Calculated properties

Calculations on MnAl2Ge (manganese aluminum germanide) (space group Cmcm) (+3% (010) biaxial strain) with r2SCAN yield a magnetic moment of 0.14 μB per atom.
Calculations on LaAsO3 (space group R3m) with PBEsol0+SOC yield a bulk modulus K of 55 GPa.
With r2SCAN, we obtain for the Ta-Ru compound Ta4Ru (space group I4/m) an atomic volume of 17.0 A^3/atom.
With PBEsol+D3(BJ), we obtain for C10H14N4O3 (space group P-1) a calculated minimum vertical band gap of 2.658 eV.
With PBEsol, we obtain for NaCdInCl6 (sodium cadmium indium chloride) (space group P312) an atomic volume of 25.6 A^3/atom.
With HSE06, we obtain for CaRuCuSi2 (calcium ruthenium copper silicide) (space group C2) (remark: doubtful: it includes the strain energy of another functional's geometry) a formation energy from the elements of -0.57 eV atom⁻¹.
With optB86b-vdW, we obtain for the Li-Nb-Ir-Al compound LiNbIrAl (space group F-43m) an atomic volume of 14.6 A^3/atom.
Calculations on ordered InP0.4As0.6 (space group I-4m2) ((110) plane strained biaxially by +1.6%, remaining dimensions unchanged) with HSE06 yield a calculated VBM–CBM gap of 0.53 eV. Experiment gives InP0.4As0.6 (alloy, F-43m) a band gap of 0.79 eV (film, 77 K, photoluminescence).